Calculated properties

Formula & Space group & Case & experiment & Theory & Remark & Result \\
\hline
Cu3MoO6 & No. 1 & compare: mixture & - & RPBE & - & RPBE equilibrium volume 12.63 Å³/atom; formation energy computed using the RPBE functional -0.900 eV atom⁻¹; largest magnetic moment on any atom in GGA-RPBE 0.49 μ_B \\
NaAlSi2O6 jadeite & - & compare: mixture & volume 10.03 Å³/atom (96 K, diffraction), formation enthalpy -3020 kJ/mol (jadeite, 298 K) & RPBE & - & RPBE equilibrium volume 10.76 Å³/atom; formation energy computed using the RPBE functional -2.551 eV atom⁻¹ \\
CsAs3F10 & Cm & compare: mixture & - & RPBE & - & RPBE equilibrium volume 27.06 Å³/atom; formation energy computed using the RPBE functional -2.216 eV atom⁻¹ \\
filled skutterudite CeFe4P12 & - & compare: mixture & - & RPBE & - & RPBE equilibrium volume 14.13 Å³/atom; formation energy computed using the RPBE functional -0.593 eV atom⁻¹ \\
CsK2Sb & No. 225 & compare: elements & - & RPBE & - & RPBE equilibrium volume 45.44 Å³/atom; formation energy computed using the RPBE functional -0.353 eV atom⁻¹ \\
Ba3SrCuO5 & No. 63 & compare: mixture & - & RPBE & - & RPBE equilibrium volume 19.80 Å³/atom; formation energy computed using the RPBE functional -2.040 eV atom⁻¹ \\
Y2BiAs & No. 166 & compare: mixture & - & RPBE & - & RPBE equilibrium volume 28.78 Å³/atom; formation energy computed using the RPBE functional -1.175 eV atom⁻¹ \\
Ba3Ho2O6 & No. 167 & compare: mixture & - & RPBE & 4f levels left out & RPBE equilibrium volume 18.89 Å³/atom; formation energy computed using the RPBE functional -2.830 eV atom⁻¹ \\
BiTe & No. 164 & compare: elements & volume 33.89 Å³/atom (diffraction), formation enthalpy -34 kJ/mol, or -0.1762 eV/atom (298 K, EMF of concentration cells) & RPBE & - & RPBE equilibrium volume 48.34 Å³/atom; formation energy computed using the RPBE functional -0.210 eV atom⁻¹ \\
AcPtAl & No. 129 & compare: elements & - & RPBE & - & RPBE equilibrium volume 25.23 Å³/atom; formation energy computed using the RPBE functional -0.948 eV atom⁻¹ \\
NaVWO6 & No. 143 & compare: mixture & - & RPBE & - & RPBE equilibrium volume 13.96 Å³/atom; formation energy computed using the RPBE functional -2.089 eV atom⁻¹ \\
Pb(OH)4 & Fdd2 & compare: mixture & - & RPBE & - & RPBE equilibrium volume 9.88 Å³/atom; formation energy computed using the RPBE functional -0.760 eV atom⁻¹ \\
Hf2Pd3 & P4/mmm & compare: mixture & - & RPBE & - & RPBE equilibrium volume 18.88 Å³/atom; formation energy computed using the RPBE functional -0.647 eV atom⁻¹ \\
Li2BeH4 & No. 148 & compare: structure & Li2BeH4 (P21/c): volume 8.76 Å³/atom (293 K, diffraction) & RPBE & - & RPBE equilibrium volume 14.42 Å³/atom; formation energy computed using the RPBE functional -0.228 eV atom⁻¹ \\
elpasolite Na2LiAlH6 & - & compare: elements & - & RPBE & - & RPBE equilibrium volume 10.41 Å³/atom; formation energy computed using the RPBE functional -0.163 eV atom⁻¹ \\
KTaO3 & Ima2 & compare: structure & KTaO3 (Pm-3m): volume 12.69 Å³/atom (298 K, diffraction); KTaO3 (perovskite, Pm-3m): formation enthalpy -1408 kJ/mol (powder, calorimetry) & RPBE & - & RPBE equilibrium volume 16.44 Å³/atom; formation energy computed using the RPBE functional -2.477 eV atom⁻¹ \\
La3Au3Sb4 & I-43d & compare: elements & - & RPBE & - & RPBE equilibrium volume 27.58 Å³/atom; formation energy computed using the RPBE functional -0.946 eV atom⁻¹ \\
AuAsTe & No. 19 & compare: mixture & - & RPBE & - & RPBE equilibrium volume 43.06 Å³/atom; formation energy computed using the RPBE functional -0.077 eV atom⁻¹ \\
WFe4Al3 & No. 229 & compare: mixture & - & RPBE & - & RPBE equilibrium volume 12.35 Å³/atom; formation energy computed using the RPBE functional -0.264 eV atom⁻¹; largest magnetic moment on any atom in GGA-RPBE 0.00 μ_B \\
ReO3Br & No. 8 & compare: mixture & - & RPBE & - & RPBE equilibrium volume 36.55 Å³/atom; formation energy computed using the RPBE functional -1.321 eV atom⁻¹ \\
Rb2CoS3 & No. 12 & compare: mixture & - & RPBE & - & RPBE equilibrium volume 33.39 Å³/atom; formation energy computed using the RPBE functional -0.677 eV atom⁻¹; largest magnetic moment on any atom in GGA-RPBE 2.15 μ_B \\
NbNTe & No. 129 & compare: mixture & - & RPBE & - & RPBE equilibrium volume 24.92 Å³/atom; formation energy computed using the RPBE functional -0.465 eV atom⁻¹; largest magnetic moment on any atom in GGA-RPBE 0.13 μ_B \\
RbNdBeO3 & No. 194 & compare: mixture & - & RPBE & 4f levels left out & RPBE equilibrium volume 16.59 Å³/atom; formation energy computed using the RPBE functional -2.379 eV atom⁻¹ \\
BaAuO2Br & No. 40 & compare: mixture & - & RPBE & - & RPBE equilibrium volume 24.05 Å³/atom; formation energy computed using the RPBE functional -1.121 eV atom⁻¹ \\